Computed values

When monoclinic Sr2FeTaO6 (space group P21/c, no. 14) is calculated with GGA-PBEsol (remark: not the ground state), the cell volume per atom is 12.4 Å3/atom. Experiment gives it a volume of 12.57 Å³/atom (diffraction).
When orthorhombic TiV5CrMo (space group Immm, no. 71) is calculated with GGA-PBEsol, the cell volume per atom is 13.3 Å3/atom.
When Sr2Ag2In (space group C2/c) is calculated with r²SCAN, the cell volume per atom is 28.3 Å3/atom.
When rhombohedral InBi2Se4 (space group R-3m, no. 166) is calculated with r²SCAN+D3(BJ), the cell volume per atom is 27.7 Å3/atom.
We ran GGA-PBEsol on tetragonal Hg2SeTe (space group I-42d, no. 122) and found that its cell volume per atom is 31.6 Å3/atom.
When orthorhombic CaLaNiCu (space group Amm2, no. 38) is calculated with GGA-PBEsol, the cell volume per atom is 22.2 Å3/atom.
When Fe8Co4SiGe3 (space group P-43m) is calculated with MACE-MPA-0 (machine-learned potential), the cell volume per atom is 11.7 Å3/atom.
When monoclinic K2PbSeTe (space group P21/m, no. 11) is calculated with GGA-PBEsol, the cell volume per atom is 40.0 Å3/atom.
When trigonal SrCaAg2As2 (space group P-3m1, no. 164) is calculated with GGA-PBEsol, the cell volume per atom is 22.8 Å3/atom.
When monoclinic HfTaTi2Se8 (space group Cm, no. 8) is calculated with rVV10, the cell volume per atom is 23.5 Å3/atom.
When monoclinic La2I5 (space group P21/m, no. 11) is calculated with GGA-PBEsol, the cell volume per atom is 38.1 Å3/atom. In the lab, it shows a volume of 39.52 Å³/atom (293 K, diffraction).
When Sn4PbSe5S (space group C2/m) is calculated with PET-MAD-S 1.6 (machine-learned potential), the cell volume per atom is 27.7 Å3/atom.
We ran MACE-MPA-0 (machine-learned potential) on orthorhombic Sr2Ca2MgZn3 (space group Fmmm, no. 69) and found that its cell volume per atom is 29.2 Å3/atom.
We ran PET-OMat-S (machine-learned potential) on orthorhombic Ir4Co2Ru3 (space group Immm, no. 71) and found that its cell volume per atom is 13.4 Å3/atom.
When rhombohedral LaGaO3 is calculated with CHGNet 0.3.0 (machine-learned potential), the cell volume per atom is 12.2 Å3/atom. Experimentally, LaGaO3 (R-3c) has a volume of 11.91 Å³/atom (diffraction).
We ran r²SCAN on monoclinic Ag2AuSn4 (space group C2/m, no. 12) and found that its cell volume per atom is 24.2 Å3/atom.